When ThOsH6 in No. 166 (at 6 GPa) is calculated with SevenNet-l3i5 (machine-learned potential), the volume per atom is 8.5 A^3/atom.
We ran LDA on ordered BeS0.5Se0.5 in No. 122 (at 15 GPa) and found that its volume per atom is 13.2 A^3/atom.
We ran PET-OMat-S (machine-learned potential) on Mg8In in No. 139 and found that its volume per atom is 22.8 A^3/atom.
We ran HSE06 on In2CuO4 in No. 139 and found that its volume per atom is 11.4 A^3/atom.
We ran r²SCAN on ordered Sn0.5Ge0.25Si0.25 in No. 25 and found that its volume per atom is 27.9 A^3/atom.
We ran PBEsol+D3(BJ) on Ba2Ga3Sn in No. 25 and found that its volume per atom is 28.0 A^3/atom.
In experiments on Nb3Te4 (P63/m), the volume is 25.69 Å³/atom (diffraction). We ran r2SCAN+SOC on Nb3Te4 in No. 176 and found that its volume per atom is 26.5 A^3/atom.
When NbTi2SiC4 in No. 156 is calculated with r²SCAN, the volume per atom is 12.7 A^3/atom.
Measurements on unstrained SnSe (Fm-3m) find a volume of 27.27 Å³/atom (diffraction). When alpha-SnSe (+0.8% uniaxial strain along [100]) is calculated with rVV10, the volume per atom is 29.0 A^3/atom.
We ran WC on ordered Hg0.75Zn0.25S0.5Te0.5 in No. 38 and found that its volume per atom is 28.2 A^3/atom.
When ordered Cs0.5Rb0.5VAs2 in No. 216 is calculated with r²SCAN, the volume per atom is 36.0 A^3/atom.
In experiments on unstrained FeGe (P213), the volume is 12.89 Å³/atom (diffraction). When kagome FeGe (-3% biaxial strain in the (10-10) plane) is calculated with r²SCAN, the volume per atom is 14.1 A^3/atom.
In the lab, WO3 (P21/c) shows a volume of 13.24 Å³/atom (diffraction). We ran MACE-MPA-0 (machine-learned potential) on WO3 in No. 113 and found that its volume per atom is 14.5 A^3/atom.
We ran HSE12s on BaPtAu4 in Cmmm and found that its volume per atom is 21.6 A^3/atom.
When YGaH6 in No. 166 (+2% biaxial strain in the (0001) plane) is calculated with HSE06, the volume per atom is 8.8 A^3/atom.
We ran SevenNet-l3i5 (machine-learned potential) on BaZrAs2O8 in P-3m1 and found that its volume per atom is 17.2 A^3/atom.